DFT (r2SCAN) gives NaEuPO4 (P1, #1) a heat of formation of -2.81 eV per atom.
G0W0 from HSE06 gives FeO (Immm) (start: HSE06) a G0W0 quasiparticle band gap with an HSE06 starting point of 2.07 eV, a spin-conserving Eg^dir (G0W0/HSE06) of 2.63 eV, a CBM spin splitting ΔE_CBM (G₀W₀/HSE06) of 0.00 eV and a valence band edge spin splitting (HSE06+G0W0) of 0.00 eV.
As measured, Li3InO3 (P-3c1) has a volume of 9.91 Å³/atom (diffraction). a learned potential, on a structure that the potential relaxed and DFT didn't predicts that Li3InO3 (P1, #1) has a V_MLIP (MLIP-relaxed geometry, not DFT-relaxed) of 9.68 Å^3/atom, a MLIP formation energy (MLIP-relaxed structure, no DFT relaxation) of -2.048 eV per atom and an energy relative to competing phases from a machine-learning potential, on a geometry optimized with the potential but not with DFT of 9 meV atom⁻¹.
DFT (r2SCAN) predicts that SrCu2As2 (I4/mmm, #139) has a density of 6.39 g/cm^3, a decomposition energy (negative if stable) of 11 meV atom⁻¹, a cohesive energy of 3.66 eV per atom and a N(EF) of 0.33 per eV per atom.
DFT (r2SCAN) predicts that K4FeTe3O12 (R-3m) has a magnetic moment per atom of 0.00 μB per atom.
DFT (PBE) gives CaCu3O4 (Pm-3n) a volume of 11.0 Å^3/atom.
DFT (r2SCAN) gives KLuHgF6 (Imm2, #44) a theoretical band gap of 3.49 eV.
DFT (r2SCAN) predicts that Hf9Re4As (P63/mmc, #194) has a volume of 19.7 Å^3/atom.
DFT (r2SCAN) gives TaNi6In (P4/mmm, #123) a heat of formation of -0.24 eV per atom.
DFT (r2SCAN) predicts that Rb2PtAs2 (Pnma, #62) has a heat of formation of -0.62 eV per atom.
hybrid DFT (HSE06) gives SrLu2TiO6 (P21, #4) a theoretical band gap of 4.91 eV.
DFT (r2SCAN) gives NaH4BO4 (C2, #5) a theoretical band gap of 5.68 eV.
hybrid DFT (HSE06) gives KSc(CO3)2 (R-3, #148) a theoretical band gap of 5.82 eV.
r2SCAN+rVV10 predicts that Rb2AuInI6 (C2/m, #12) has a volume of 40.9 Å^3/atom.
r2SCAN+U predicts that K3CrO(CO3)2 (Cmmm, #65) has a density of 2.81 g/cm^3.
r2SCAN+U+rVV10 gives TlMnF4 (C2/c, #15) a density of 6.34 g/cm^3 and a decomposition energy (negative if stable) of -33 meV atom⁻¹.